First-principles data

hexagonal AsRb2SbZn2 (space group P-6m2, hexagonal) / mBJ / computed minimum direct band gap: 0.599 eV
GaAlPSb (space group P-4m2), at 6 GPa / AM05 / computed minimum direct band gap: 0.390 eV
tetragonal BrCl4Cs2OTa (space group I4mm, tetragonal) / OFR2 / computed minimum direct band gap: 2.417 eV
2H-CuO2Sc (space group P63/mmc, hexagonal), +2% [0001] uniaxial strain / hybrid DFT (HSE06) / computed minimum direct band gap: 3.725 eV [experiment: unstrained CuO2Sc (3-layer polytype, R-3m): optical gap = 3.88 eV (powder, UV-vis absorption spectra)]